Calculated properties

Q: What does r2SCAN give for RhV [Cmmm]?
A: The V/N is 13.4 Å^3/atom.
As measured, RhV (P4/mmm) has a volume of 13.58 Å³/atom (diffraction).

Task: estimate the TASK result for VMg5O6 [C2/m].
Answer: maximum local spin moment 2.727 Bohr magnetons

Q: What does HSEsol give for Ni6VNb [P-6m2]?
A: The speed of sound (longitudinal, polycrystalline) is 6.572 km s⁻¹, the polycrystalline shear wave velocity is 3.468 km s⁻¹ and the θ_D from elastic constants is 518.0 K.

Q: What does vdW-DF3-opt1 give for BaSb2B2O7 [R32]?
A: The m_h* (harmonic average over directions) is 1.144 m_e.

Task: estimate the TM result for neutral antisite Mg on the Ca sublattice (Mg(Ca)) (site 2 of 2) in MgCa3O4 [P4/mmm] (32-atom cell, from the pure elements) (remark: doubtful: it includes the strain energy of another functional's geometry).
Answer: ΔE_f 0.74 eV

Task: estimate the r2SCAN result for Sb replacing Sn (Sb(Sn)) (site 3 of 3) in ordered Sn0.375Ge0.625 [Cm] (1 in 12) (remark: doubtful).
Answer: substitutional energy 0.47 eV

Task: estimate the HISS result for a (100) film of Ti2Pd2Ag (about 15 Å thick (on the ordered crystal's own axes), with Au for the outermost Pd).
Answer: near-Fermi-level density of states (DOS, window half-width ≈ 0.2 eV) 0.394 states/eV per atom, near-E_F spin polarization -3.78 % and maximum local spin moment 1.568 Bohr magnetons

Task: estimate the r2SCAN result for Li3TaO4 (trilithium tantalate) [I-43m].
Answer: m_h* (harmonic average over directions) 2.178 m_e

Task: estimate the r2SCAN result for N replacing O (N(O)) (4-fold site) in Ni3O8 [R-3] (1 in 24) (remark: not the ground state).
Answer: near-Fermi-level density of states (DOS, window half-width ≈ 0.4 eV) 0.254 states/eV per atom, near-E_F spin polarization 91.59 %, total spin magnetic moment of the cell 11 Bohr magnetons and maximum local spin moment 1.371 Bohr magnetons

Q: What does r2SCAN give for a (10-10)-oriented surface of Ag2LaMg [P6_3/mmc] (8.3 Å film)?
A: The near-Fermi-level density of states (DOS, window half-width ≈ 0.2 eV) is 0.749 states/eV per atom.

Task: estimate the PET-MAD-S 1.6 (machine-learned potential) result for In2Hf4BN [P-3m1].
Answer: V/N 17.7 Å^3/atom

Q: What does PBEsol give for a (010)-oriented surface of Ga2Co3Mn [Cmmm] (5.9 Å film)?
A: The near-Fermi-level density of states (DOS, window half-width ≈ 0.2 eV) is 0.749 states/eV per atom, the near-E_F spin polarization is 5.75 % and the maximum local spin moment is 2.461 Bohr magnetons.

Q: What does HSE06 give for Zn replacing In (Zn(In)) (5-fold site) in In2PdIrBa [Cmme] (1 in 12)?
A: The substitutional energy is 0.15 eV.

Q: What does HSE06 give for a neutral vacancy on the In sublattice (V(In)) (site 4 of 7) in GaIn7P7As [Pm] (32-atom cell, from the pure elements) (remark: doubtful: it includes the strain energy of another functional's geometry)?
A: The ΔE_f is 4.45 eV.

Q: What does SevenNet-0 (machine-learned potential) give for Pd replacing Ir (Pd(Ir)) (site 1 of 3) in Ir4ScLa2Sb3 [C222] (1 in 12)?
A: The substitutional energy is -0.54 eV.

Q: What does PET-OMat-S (machine-learned potential) give for YScMn2CSi2 [Cm]?
A: The softest optical mode frequency at q = 0 (negative if unstable) is 166.5 cm^-1.

Q: What does r2SCAN give for a neutral Pt interstitial in Y3PtAuAgIn3 [P3] (27-atom cell, from the pure elements)?
A: The ΔE_f is 0.95 eV.

Task: estimate the LDA result for Rh substituting for Co in MgTaRuCo [F-43m] (1 in 8).
Answer: near-Fermi-level density of states (DOS, window half-width ≈ 0.4 eV) 0.336 states/eV per atom

Q: What does WC give for CuPd2As [Fm-3m]?
A: The near-Fermi-level density of states (DOS, window half-width ≈ 0.4 eV) is 0.431 states/eV per atom.

Q: What does HSE06 give for Mo2WNbC2 [P2_1]?
A: The theoretical E_gap is 0.00 eV.

Task: estimate the r2SCAN result for VBa2S4 [P2_1/m].
Answer: unit-cell parameter a 6.849 Å, lattice parameter b 6.690 Å and lattice constant c 8.978 Å

Q: What does LDA give for As replacing S (As(S)) in ordered MgS0.25Te0.75 [Pmn2_1] (1 in 4)?
A: The total spin magnetic moment of the cell is 0.993 Bohr magnetons and the maximum local spin moment is 0.243 Bohr magnetons.

Q: What does r²SCANh give for Ag4SiO4 (silver orthosilicate) [P4_2/n]?
A: The theoretical largest energy gap near the Fermi level is 1.672 eV and the theoretical energy separation between the highest filled and lowest empty states is 1.672 eV.

Q: What does r2SCAN give for Se replacing As (Se(As)) (site 3 of 6) in GaBAs2 [P3m1] (1 in 24) (remark: doubtful: the moment doesn't fit the electron count, so bands are partly filled on this k-mesh)?
A: The total spin magnetic moment of the cell is 0.558 Bohr magnetons and the maximum local spin moment is 0.076 Bohr magnetons.

Q: What does r2SCAN give for Ge replacing Al (Ge(Al)) in AlZn2Au4Mg [R-3m] (1 in 4)?
A: The near-Fermi-level density of states (DOS, window half-width ≈ 0.4 eV) is 0.250 states/eV per atom.

Task: estimate the PBEsol result for a (001) film of MoNiB2 (about 13 Å thick (on the ordered crystal's own axes), with Pt for the outermost Ni).
Answer: ⟨d_NN⟩ 1.980 Å, z_max − z_min of the atomic positions 12.86 Å and distance from a substituted site to the nearest host atom in the film 2.131 Å

Task: estimate the M06-SX result for substitutional C (C(Si)) in elemental silicon-III (1 in 64).
Answer: theoretical largest energy gap near the Fermi level 0.301 eV and theoretical energy separation between the highest filled and lowest empty states 0.301 eV
When undoped Si (BC8, Ia-3) is measured, the band gap is 0.03 eV (direct).

Task: estimate the OFR2 result for a (11-20)-oriented surface of HfPo [P6_3/mmc] (9.3 Å film).
Answer: workfunction 3.63 eV

Task: estimate the MS2 result for the (10-10) surface of BaMg2FeH8 [P-3m1] (3.9 Å film).
Answer: electron affinity 1.66 eV

Task: estimate the MS-B86bl result for MoW2N3 [P1].
Answer: near-Fermi-level density of states (DOS, window half-width ≈ 0.4 eV) 0.530 states/eV per atom

Task: estimate the HSE06+D3 result for a 2D sheet of HgSe (mercury(II) selenide) [Pnma] (3 layers).
Answer: electron affinity 4.40 eV

Task: estimate the LDA result for a neutral vacancy on the U sublattice (V(U)) in ZnNi4U [F-43m] (24-atom cell, from the pure elements).
Answer: ΔE_f 2.31 eV